Calculated properties

Fe2NiAs (I-4) was studied in DFT-PBEsol, where its speed of sound (shear waves, polycrystal) equals 2.693 km s⁻¹ and its Debye temperature from elastic constants equals 396.7 K.
Experimentally, bulk PbSnO3 (Fd-3m) has a band gap of 2.8 eV (powder, UV-vis diffuse reflectance). The (11-20) surface of PbSnO3 (R-3) (5.5 Å film) was studied in DFT-HSE06, where its calculated energy band gap equals 4.1 eV.
Within DFT-HSE06, BiGaO3 (Pmc21) is found to have a calculated energy band gap of 3.7 eV.
CsRbMn2Br6 (P-6m2) was studied in SOGGA (remark: not the ground state), where its B0 equals 15 GPa.